First-principles data

We ran PBEsol on α-CdSO4 (Pmn21) and found that its formation energy from the elements is -1.4 eV atom⁻¹. Experimentally, CdSO4 (Pmn21) has a formation enthalpy of -933.2 kJ/mol (powder, standard thermochemical table).
When a (11$\bar{2}$0) slab of ZnSiN$_2$ (R$\bar{3}$m) (5.7 Å film) is calculated with PBE, the CBM depth below vacuum is 4.3 eV.
We ran PBEsol on a (010) slab of BAlN$_2$ (Pmn2$_1$) (5.0 Å film) and found that its E$_{vac}$ − E$_F$ is 4.6 eV.
When a 2D form of CdCoCl$_4$ (C2/m) (1 layer) is calculated with rev-vdW-DF2, the theoretical energy band gap is 0.4 eV.
When GaAlNAs (R3m) is calculated with MACE-MPA-0 (machine-learned potential), the formation energy from the elements is -0.3 eV atom⁻¹.
We ran SevenNet-l3i5 (machine-learned potential) on GeCSi$_2$O$_8$ (P3) and found that its formation energy from the elements is -2.0 eV atom⁻¹.
We ran r²SCAN on Mn incorporated on the Fe sublattice in LiLa$_2$FeO$_6$ (R$\bar{3}$) (1 in 4) and found that its unit-cell parameter a is 5.459 Å, its length of lattice vector c is 13.07 Å, its average bond length at the dopant site (6 nearest neighbors) is 1.859 Å and its relative change in volume per atom is 0.220 %.
When Hf2SiGeO8 (P-4m2) is calculated with MACE-MPA-0+D3(BJ) (machine-learned potential), the volume per atom is 24 Å³/atom.
When a (11$\bar{2}$0) slab of ordered Mg$_{0.5}$Zn$_{0.5}$S$_{0.5}$Se$_{0.5}$ (P3m1) (6.1 Å film) is calculated with SCAN (remark: doubtful: it includes the strain energy of another functional's geometry), the surface energy per unit area is 0.5 J m-2.
We ran r2SCAN+rVV10 on WSeTe (P$\bar{3}$m1) and found that its theoretical minimum vertical band gap is 1.482 eV.
When α-quartz GeO2 (P3121) is calculated with PET-OMAD-S (machine-learned potential), the volume per atom is 14 Å³/atom. Experimentally, GeO2 (P3121) has a volume of 13.53 Å³/atom (diffraction).
When a (110) slab of HfSnS$_4$ (I4$_1$/a) (6.6 Å film) is calculated with PBE, the CBM depth below vacuum is 5.4 eV.
When ordered Sn$_{0.125}$Ge$_{0.125}$Si$_{0.75}$O$_2$ (C2/m) is calculated with PBE+D3(BJ), the orientationally averaged effective hole mass (harmonic average) is 1.302 m0.
We ran PBEsol on a (010) slab of ordered Zr$_{0.5}$Ti$_{0.5}$O$_2$ (Pc) (14.9 Å film) and found that its VBM depth below vacuum is 7.2 eV.
When CuTaS$_3$ (Pnma) is calculated with PBEsol, the formation energy from the elements is -0.8 eV atom⁻¹.
When N incorporated on the C sublattice in alpha-Ta$_2$C (1 in 9) is calculated with PBEsol, the unit-cell parameter a is 3.095 Å, the length of lattice vector c is 4.915 Å, the average bond length at the dopant site (6 nearest neighbors) is 2.176 Å and the relative change in volume per atom is -0.258 %.